According to r²SCAN, Si2As2Te (Imm2) has a density of 4.41 g/cm³, an energy above competing phases of 72 meV/atom and a cohesive energy of 3.51 eV/atom.
Measurements on KPF6 (Pa-3) find a volume of 14.32 Å³/atom (diffraction). According to r²SCAN0, KPF6 (Fm-3m) has a volume of 18.9 Å³ per atom.
As measured, SnO2 (tetragonal, P42/mnm) has a formation enthalpy of -577.6 kJ/mol, or -1.995 eV/atom (298.15 K). According to HSE06, SnO2 (Cmmm) has a formation energy of -1.44 eV per atom.
According to r²SCAN+rVV10, Y3SbSe6 (P21/m) has a volume of 29.0 Å³ per atom.
According to r²SCAN, Li2Ba2Ir2O9 (P-3m1) has a largest atomic moment of 0.92 μB, a magnetisation of 0.00 T and a lead of parallel spins over the best other order of -237 meV per magnetic atom.
At the the learned potential PET-OMATPES, at its own relaxed structure and not DFT's level, ZrNiBe2 (Cmcm) shows a volume in a learned potential, at its own relaxed structure of 12.38 Å³ per atom, a formation energy in a learned potential, at its own relaxed structures of -0.298 eV per atom and an energy above rivals in a learned potential, at its own relaxed structures of 88 meV per atom.
According to r²SCAN+U, V3O4 (Fdd2) has a density of 5.05 g/cm³, an energy above competing phases of 19 meV/atom and a states at Fermi level of 0.08 per eV per atom.
Experimentally, BC2N (phase not stated) has a band gap of 2.0 eV. At the r²SCANh level, BC2N (R3m) shows a calculated band gap of 4.91 eV.
At the r²SCAN+U level, Rb2Os2Mo6O27 (P-3) shows a density of 3.77 g/cm³ and an energy above competing phases of 17 meV/atom.
In experiments on CsSn (I41/acd), the volume is 45.51 Å³/atom (295 K, diffraction). At the r²SCAN level, CsSn (I-4) shows a volume of 53.0 Å³ per atom.
At the r²SCAN level, LaNi2P2 (P4/nmm) shows a density of 6.85 g/cm³, an energy above competing phases of 9 meV/atom, a cohesive energy of 5.07 eV/atom and a states at Fermi level of 0.41 per eV per atom.
At the HSEsol level, CsMg4P3 (Amm2) shows a volume of 25.6 Å³ per atom.
According to r²SCAN, GdNb2BeB5 (P6_3/mmc) has a shear modulus of 214 GPa and a Young's modulus of 486 GPa.
At the r²SCAN level, LiGaO2 (Pmc2_1) shows a bulk modulus of 101 GPa.
According to r²SCAN+rVV10, Y(OH)3·H2O (Pc) has an energy above competing phases of 31 meV/atom.
According to r²SCAN, NaLaEuH6 (P3) (remark: the crystal is unstable) has an energy to give off H2 of 0.74 eV per molecule.
At the r²SCAN+rVV10 level, CNCl3 (Pnma) shows a volume of 23.5 Å³ per atom.
According to r²SCAN, ZrMn2P2 (I4/mmm) has a formation energy of -0.78 eV per atom.
According to r²SCAN+U, Pb2FeTaO6 (P4/mmm) has a magnetic moment of 0.00 μB per atom.
At the r²SCAN level, Li2Fe4GeAs3 (P4mm) shows a volume of 18.9 Å³ per atom.
According to PBEsol+U+V (U and V by linear response), CoF3 (C2/c) (element: Co) has a largest moment of an atom by PBEsol+U+V of 3.04 μB.
At the BEEF-vdW level, LaYGeI2 (R3m) shows a volume of 37.3 Å³ per atom.
At the r²SCAN level, NaYAsBr (P4/mmm) shows a density of 4.38 g/cm³, an energy above competing phases of 35 meV/atom, a cohesive energy of 4.13 eV/atom and a states at Fermi level of 0.02 per eV per atom.
At the TASK level, Ra2YPaO6 (Fm-3m) shows a calculated excess of the least direct gap over the band gap in TASK of 0.03 eV.
According to r²SCAN+U, Fe(BF4)F (P4/n) has a density of 3.32 g/cm³ and an energy above competing phases of -46 meV/atom.
At the r²SCAN level, Mn3PbN (Pm-3m) shows a volume of 14.7 Å³ per atom.
At the PBE level, Heusler Ni2ZrGa shows a density of 8.07 g/cm³, an energy above competing phases of 17 meV/atom, a cohesive energy of 5.12 eV/atom and a states at Fermi level of 0.85 per eV per atom.
According to r²SCAN, Hf4N3 (R-3m) has a magnetic moment of 0.00 μB per atom.
According to HSE06, Si7B6O23 (Ima2) has a formation energy of -2.72 eV per atom.
According to r²SCAN, Heusler Cu2TiAl has a calculated band gap of 0.00 eV.
According to PBE, LaAuSn (P6_3mc) has a calculated band gap of 0.00 eV.
At the r²SCAN+rVV10 level, LiLuS2 (P-3m1) shows a formation energy of -2.06 eV per atom.